Computed values

We ran PBEsol on LiLa2C3O9F (space group P-6m2) (remark: doubtful) and found that its reciprocal of the direction-averaged inverse hole effective mass is 1.876 m_e. We ran BEEF-vdW on Mg2HgZnSe4 (space group P-4m2) and found that its formation energy from the elements is -0.8 eV/atom. When PtSeBr<sub>2</sub> (space group P2<sub>1</sub>/m) is calculated with r2SCAN+rVV10 (remark: without LO-TO splitting), the highest Γ-point phonon frequency is 256 1/cm. We ran r2SCAN on Ga<sub>2</sub>Al<sub>2</sub>As<sub>2</sub>PSb (space group P2) and found that its volume is 24 Å3/atom. When Sc3LiAl2 (space group P4/mmm) is calculated with r2SCAN+SOC, the formation energy from the elements is -0.3 eV/atom. We ran PET-OMat-S (machine-learned potential) on palladium platinum antimonide (PdPt<sub>2</sub>Sb<sub>2</sub>) (space group R-3m) ([1-100] axis strained uniaxially by +2%) and found that its ΔE vs. the undeformed cell is 1.182 meV/atom and its tension-positive uniaxial stress is 0.999 GPa. We ran PBEsol on La<sub>2</sub>Pt<sub>2</sub>SbAs (space group C2/m) (remark: doubtful: the cell and its end members may not have kept one structure) and found that its ΔE<sub>mix</sub> vs. P63/mmc LaPtAs and P63/mmc LaPtSb is 6.454 meV/atom. We ran r2SCAN on Zr5Ru3 (space group P4/mmm) (on the lattice of Ti5Ru3) (remark: without LO-TO splitting) and found that its highest Γ-point phonon frequency is 308 1/cm. We ran MACE-MPA-0 (machine-learned potential) on ordered Ge<sub>0.9</sub>Si<sub>0.1</sub> (space group I-4) and found that its volume is 23 Å3/atom. We ran HSE06 on fergusonite LuNbO<sub>4</sub> and found that its lowest optical phonon frequency at Γ (imaginary shown as negative) is 111.4 1/cm. We ran HSE06 on cadmium scandium oxide (CdSc<sub>2</sub>O<sub>4</sub>) (space group P-42m) (lattice fixed to that of CdGa<sub>2</sub>O<sub>4</sub>) and found that its calculated E<sub>gap</sub> is 4.3 eV. We ran r2SCAN on ordered ScSe<sub>0.5</sub>Te<sub>0.5</sub> (space group R-3m) (remark: doubtful) and found that its ρλ along the c-axis is 59.22 10⁻¹⁶ Ω m². When ordered Ba<sub>0.8</sub>Ca<sub>0.2</sub>S (space group I4/mmm) is calculated with PBEsol, the incompressibility is 48 GPa. When Y<sub>4</sub>Si<sub>2</sub>N (space group I4/mmm) is calculated with r2SCAN, the N(E) within ~0.2 eV of E<sub>F</sub> is 0.699 states/eV per atom. When Sr4Ir4AlCdSi2 (space group I4mm) is calculated with PET-OMat-S (machine-learned potential), the incompressibility is 42 GPa. We ran HSE06+D3(BJ) on ordered GaSe<sub>0.5</sub>S<sub>0.5</sub> (space group P3m1) (remark: without LO-TO splitting) and found that its highest Γ-point phonon frequency is 353 1/cm. In experiments on GaSe0.5S0.5 (alloy, layered hexagonal, P63/mmc), the highest zone-centre phonon is 340 cm⁻¹ (Raman spectroscopy). When LaLuCN<sub>2</sub>O<sub>2</sub> (space group P3m1) is calculated with PBEsol (remark: without LO-TO splitting), the highest Γ-point phonon frequency is 2113 1/cm. When Hg2CdTe3 (space group Imm2) is calculated with PBEsol, the lowest optical phonon frequency at Γ (imaginary shown as negative) is 22.85 1/cm, the Tr(κ<sub>L</sub>)/3 at 300 K is 1.569 W/m·K and the mean phonon thermal conductivity κ<sub>ph</sub> at 300 K, excluding phonon-isotope scattering is 1.575 W/m·K. We ran WC on ZrAu5P (space group P4/mmm) and found that its volume is 18 Å3/atom. When Sc2RuPt (space group P4/mmm) (+1% biaxial strain in the (100) plane) is calculated with r2SCAN, the ΔE vs. the undeformed cell is 3.039 meV/atom and the mean biaxial stress (tension positive) is 3.024 GPa. When lead tin sulfide (PbSn<sub>2</sub>S<sub>3</sub>) (space group Immm) is calculated with r2SCAN, the crystallographic density D<sub>x</sub> is 5.937 g cm⁻³, the mean NN distance is 2.901 Å, the cell parameter a is 4.144 Å, the length of lattice vector b is 5.867 Å, the lattice parameter c is 12.44 Å and the average nearest-neighbor distance at the 6-coordinate S site is 2.933 Å. We ran MACE-MPA-0 (machine-learned potential) on the Ti-Al compound TiAl<sub>2</sub> (space group Cmmm) (under +6.75% shear between [100] and [001]) (remark: without LO-TO splitting) and found that its highest Γ-point phonon frequency is 372 1/cm. When strontium magnesium hydride (SrMg<sub>2</sub>H<sub>6</sub>) (space group P4/mmm) is calculated with PBE0, the lowest optical phonon frequency at Γ (imaginary shown as negative) is 164.4 1/cm. When the Ir-Rh compound IrRh<sub>2</sub> (space group I4/mmm) is calculated with PBEsol, the volume is 14 Å3/atom. We ran r2SCAN+SOC on hafnium zirconium carbide (HfZrC) (space group Pmn2<sub>1</sub>) (lattice fixed to that of HfTiC) and found that its N(E) within ~0.2 eV of E<sub>F</sub> is 0.578 states/eV per atom. We ran r2SCAN on scheelite SrWO<sub>4</sub> and found that its cell parameter a is 5.432 Å, its lattice parameter c is 11.93 Å, its crystallographic density D<sub>x</sub> is 6.330 g cm⁻³, its mean NN distance is 1.918 Å and its average distance between Sr and its 8 nearest neighbours is 2.597 Å. When it is measured, a = 5.408, c = 11.932 Å (scheelite) and the density is 6.372 g/cm³ (tetragonal, X-ray). We ran r2SCAN on nickel silver tin telluride (NiAg<sub>2</sub>SnTe<sub>4</sub>) (space group I-42m) and found that its formation energy from the elements is -0.1 eV/atom. We ran PBEsol on the Ca-Ni-Pd-In compound Ca<sub>6</sub>Ni<sub>2</sub>PdIn<sub>3</sub> (space group Cmmm) and found that its polycrystalline longitudinal sound velocity is 4.017 km/s, its aggregate shear-wave velocity V<sub>S</sub> is 2.191 km/s and its Debye temperature derived from elastic moduli is 254.4 K. When PbCaF4 (space group I41/amd) is calculated with MS0, the CBM effective mass is 0.93 m_e. We ran r2SCAN+rVV10 on the Y-Ti-Al compound Y<sub>4</sub>TiAl<sub>5</sub> (space group P4/mmm) and found that its magnetization M is 0.1 μB per atom. We ran PBEsol on MgZn<sub>4</sub>S<sub>3</sub>Te<sub>2</sub> (space group Imm2) and found that its lowest optical phonon frequency at Γ (imaginary shown as negative) is 38.34 1/cm. We ran MS2 on titanium silicide (TiSi) (space group P4/mmm) and found that its volume is 14 Å3/atom.